MnInO(AsO$_4$) (P$\bar{1}$)
functional: r2SCAN+U+rVV10
volume: 12.6 Å³/atom

Ca4RuO6 (R-3c)
functional: DFT (r2SCAN)
bulk modulus: 119 GPa

MgNiAl$_5$ (Cmc2$_1$)
functional: DFT (r2SCAN)
formation energy: -0.12 eV/atom

Mn4Zn4Ga (I4/mmm)
functional: DFT (r2SCAN)
density: 7.18 g/cm³
energy above competing phases: 23 meV/atom
cohesive energy: 2.52 eV/atom
states at Fermi level: 0.43 per eV per atom

BaAgNiMn3F11 (R3c)
functional: DFT (r2SCAN)
bulk modulus: 81 GPa

BaMgO$_2$ (P3$_1$21), compare: mixture
functional: BEEF-vdW
formation energy in BEEF-vdW: -2.648 eV per atom
spread of the formation energy over BEEF-vdW's ensemble: 0.332 eV per atom
spread of the energy above the mixture of its competing phases: 19 meV per atom
share of the ensemble in which it lies below the mixture of its competing phases: 2 %

C$_{26}$H$_{26}$O$_2$N$_{10}$S$_{14}$ (P$\bar{1}$)
functional: HSE06+D3
formation energy: 0.03 eV/atom

ordered Mg$_{0.8}$Hg$_{0.2}$O (I4/m)
functional: r2SCAN+rVV10
calculated least direct gap: 2.67 eV

CuInZrTe$_4$ (P4$_1$22)
functional: r2SCAN+rVV10
magnetic moment: 0.00 μB/atom

NiAl$_3$Ge$_3$ (P3m1)
functional: DFT (r2SCAN)
density: 4.47 g/cm³
energy above competing phases: 46 meV/atom
cohesive energy: 4.06 eV/atom
states at Fermi level: 0.20 per eV per atom

CaPd$_5$C$_3$ (P1)
functional: DFT (r2SCAN)
volume: 14.1 Å³/atom

MnCo$_3$Al$_4$ (P4/mmm)
functional: DFT (r2SCAN)
density: 5.88 g/cm³
energy above competing phases: 35 meV/atom
cohesive energy: 4.42 eV/atom
states at Fermi level: 0.24 per eV per atom

InAlSnO4 (P21/m)
functional: r2SCAN+rVV10
density: 5.93 g/cm³
energy above competing phases: 60 meV/atom
cohesive energy: 5.28 eV/atom

SmMn$_2$Si$_2$ (I4/mmm)
functional: DFT (r2SCAN)
formation energy: -0.64 eV/atom

normal spinel ZnFe$_2$O$_4$
functional: r2SCAN+U
bulk modulus: 184 GPa
measured: bulk modulus = 174 GPa (powder, synchrotron X-ray diffraction in He or Ne)

Zr$_2$TiCo$_3$NiSn$_3$ (P3m1)
functional: DFT (PBEsol)
shear modulus: 71 GPa
Young's modulus: 184 GPa

SrGa$_2$BiAs (P2/m)
functional: r2SCAN+rVV10
shear modulus: 31 GPa
Young's modulus: 76 GPa

WSi$_2$O$_7$ (C2)
functional: PET-MAD, harmonic, on a structure that the potential relaxed and DFT didn't
lowest optical phonon at Γ (negative if imaginary) by a learned potential: 28 cm⁻¹
highest phonon at Γ without the LO shift by a learned potential: 1183 cm⁻¹
lowest phonon among the waves that double the cell (negative if imaginary) by a learned potential: 12 cm⁻¹
most imaginary phonon (negative, or 0 if there is none) by a learned potential: 0 cm⁻¹
top of the phonon spectrum by a learned potential: 1184 cm⁻¹
mean phonon frequency by a learned potential: 476 cm⁻¹

Cs$_6$K$_2$AuTl$_{11}$ (R$\bar{3}$c)
functional: hybrid DFT (HSE06)
calculated band gap: 0.75 eV

MoH$_2$F$_8$ (P1)
functional: r2SCAN+rVV10
formation energy: -2.29 eV/atom

CrRuPt$_4$ (Pmmm)
functional: DFT (PBEsol)
shear modulus: 138 GPa
Young's modulus: 355 GPa

double perovskite NaLa$_2$RuO$_6$
functional: DFT (r2SCAN)
largest altermagnetic splitting: 0.13 eV
mean altermagnetic splitting: 0.019 eV
lead of the best altermagnetic order over the best other: 0.0 meV per magnetic atom

Na$_3$(ClO$_4$)(O$_2$) (P$\bar{4}$2m)
functional: DFT (r2SCAN)
density: 2.44 g/cm³
energy above competing phases: 173 meV/atom
cohesive energy: 2.92 eV/atom

beta-cristobalite SiO$_2$ (I$\bar{4}$2d)
functional: hybrid DFT (HSE06)
calculated band gap: 7.59 eV
measured: SiO2 (quartz, P3121): band gap = 9.0 eV (approximate)

Co$_7$Si (Fm$\bar{3}$m)
functional: DFT (r2SCAN)
shear modulus: 86 GPa
Young's modulus: 225 GPa

ThVO$_4$ (I4$_1$/amd)
functional: DFT (r2SCAN)
formation energy: -3.37 eV/atom

NiMo$_3$Te$_4$ (P$\bar{1}$)
functional: r2SCAN+rVV10
density: 7.77 g/cm³
energy above competing phases: 31 meV/atom
cohesive energy: 4.35 eV/atom
states at Fermi level: 0.35 per eV per atom

Ti3Mo2C3N2 (P63/mmc)
functional: DFT (r2SCAN)
energy above competing phases: 2 meV/atom

Ti$_5$W$_3$In$_2$ (P4/mmm)
functional: DFT (r2SCAN)
volume: 17.2 Å³/atom

Y$_2$Be$_2$ZrO$_7$ (C2/c)
functional: DFT (r2SCAN)
calculated band gap: 3.73 eV

Co$_2$PdPt (P$\bar{6}$m2)
functional: DFT (r2SCAN)
magnetic moment: 1.16 μB/atom

Pb$_3$Cu$_3$(PO$_4$)$_4$ (C2/c)
functional: r2SCAN+rVV10
remark: the magnetic order is undecided
largest atomic moment: 0.71 μB
magnetisation: 0.03 T
lead of parallel spins over the best other order: -7 meV per magnetic atom